Computed values

crystal; symmetry; case; theory; remark; result; experiment
ordered Sn0.125Ge0.125Si0.75; R3m, no. 160; neutral vacancy on the Sn sublattice (VSn), 32-atom host supercell, chemical potentials taken from the elemental phases; PET-OMat-S (machine-learned potential); -; E_f 2.92 eV; -
(10-10) alpha-gallium nitride surface; -; slab thickness = 5.6 Å; LDA; -; EA 4.23 eV; electron affinity = 4.06 eV ((10-10) face, scanning tunnelling spectroscopy in vacuum)
FeCo2Ni2Pd3; Pm, no. 6; -; vdW-DF-cx; -; "near-Fermi-level density of states (DOS, window half-width ≈ 0.4 eV) 1.122 states/eV per atom; spin polarisation near the Fermi level -61.11 %; maximum site-projected spin moment 2.927 Bohr magnetons"; -
(100) Hg2ZnSeTe2 surface; I-4m2, no. 119; slab thickness = 4.5 Å; PBE; -; EA 4.05 eV; -
(11-20) CaAlAs surface; P3m1, no. 156; slab thickness = 7.9 Å; PBEsol; -; surface energy σ 0.73 J m⁻²; -
MgSiP2; Pna21; (010) surface, 8.1 Å film; PBE; -; surface energy σ 0.65 J m⁻²; -
La2CdSi; Amm2, no. 38; -; MACE-MPA-0 (machine-learned potential); without LO-TO splitting; highest-frequency Γ mode without LO–TO splitting 196 cm-1; -
(010) TiPdSi2 surface; Pmn21, no. 31; slab thickness = 17.2 Å; r2SCAN; -; near-Fermi-level density of states (DOS, window half-width ≈ 0.2 eV) 0.480 states/eV per atom; -